{"formula": "nevskite (bismuth monoselenide)", "sg": "P-3m1", "measured": "BiSe (Fm-3m): volume 26.87 Å³/atom (diffraction)", "xc": "GFN1-xTB (tight binding)", "volume [Å3/atom]": 26.7}
{"formula": "diniobium pentoxide", "sg": "Pbam", "measured": "Nb2O5 (C2/c): volume 11.91 Å³/atom (diffraction)", "xc": "GGA-PBEsol", "volume [Å3/atom]": 17.2}